Simulation summary

Q: What does optB88-vdW give for D03 Fe3Ga?
A: The volume is 12 Å³/atom.
Measurements on Fe3Ga (Pm-3m) find a volume of 12.45 Å³/atom (diffraction).

Task: estimate the AFQMC result for B1 BaSe (on the r2SCAN+rVV10 structure) (remark: in a supercell of 8 atoms, carried to the infinite crystal by the RPA).
Answer: volume 36 Å³/atom
Experimentally, it has a volume of 35.94 Å³/atom (diffraction).

Q: What does vdW-DF3-opt2 give for demicheleite-(Br) (BiSBr) in Pnma?
A: The volume is 27 Å³/atom.
As measured, it has a volume of 26.00 Å³/atom (diffraction).

Q: What does RPBE give for Li2Mo2O5(SeO3)2 in Pmn21, orthorhombic?
A: The volume is 15 Å³/atom.